Task: estimate the r2SCAN result for Sn3Ge3P8 [R3].
Answer: calculated band gap 0.28 eV

Task: estimate the LDA result for Mo2SSe3 [Imm2] (+2% (010) biaxial strain, out-of-plane dimension fixed).
Answer: calculated band gap 0.51 eV

Task: estimate the PBE+D3(BJ) result for wurtzite GaN [P63mc].
Answer: calculated band gap 1.98 eV
Measurements on it find a band gap of 3.5 eV (wurtzite, 300 K).

Q: What does PBEsol give for Cu2WS2Se2 [Fmm2]?
A: The calculated band gap is 1.11 eV.

Q: What does HSE06@PBE give for rhombohedral double perovskite Ba2BiTaO6 (under uniaxial strain of +2% in the [1-100] direction) (remark: doubtful: the cells may differ in a second way, such as a distortion that only some of them made, so their differences needn't come from the stated change)?
A: The calculated band gap is 3.58 eV.
Measurements on Ba2BiTaO6 (R-3) find a band gap of 3.2 eV (film, 40 nm, optical absorption).

Q: What does PBE give for Ag2As2S3Te3 [Cm] (at the lattice parameters of Ag2Sb2S3Te3)?
A: The calculated band gap is 0.00 eV.

Q: What does revPBE give for rhombohedral Sb (-3% biaxial strain parallel to (10-10))?
A: The calculated band gap is 0.00 eV.
Experimentally, unstrained Sb (amorphous) has a band gap of 0.1 eV.

Task: estimate the HSE06@PBE result for Mg3ZnO4 [P-6m2].
Answer: calculated band gap 4.18 eV